First-principles data

MnFe$_{3}$B$_{4}$ (Pm) | PBEsol | V/N 7.9 Å³/atom
orthorhombic AlCl2 (Pnna) | r2SCAN | V/N 29.7 Å³/atom
Sc$_{2}$Ni$_{2}$Sn (P4/mbm), [001] axis strained uniaxially by +0.75% | PBE | V/N 17.3 Å³/atom [measured: unstrained Sc2Ni2Sn (P4/mbm): volume 17.00 Å³/atom (diffraction)]
LuScAlN$_{3}$ (Imm2) | LDA | V/N 10.8 Å³/atom
21R-SiC (R3m), -1% uniaxial strain along [1-100] | PBEsol | V/N 10.3 Å³/atom [measured: unstrained SiC (P3m1): volume 10.33 Å³/atom (diffraction)]
Zn$_{3}$STe$_{2}$ (Cm), +1.5% (010) biaxial strain | PBE | V/N 26.5 Å³/atom
WTiO$_{4}$ (I$\bar{4}$m2), -1.5% (001) biaxial strain | r2SCAN | V/N 10.7 Å³/atom
Cu2CdSnO4 (C2/m), +1% biaxial strain in the (001) plane | PBE+D3(BJ) | V/N 14.6 Å³/atom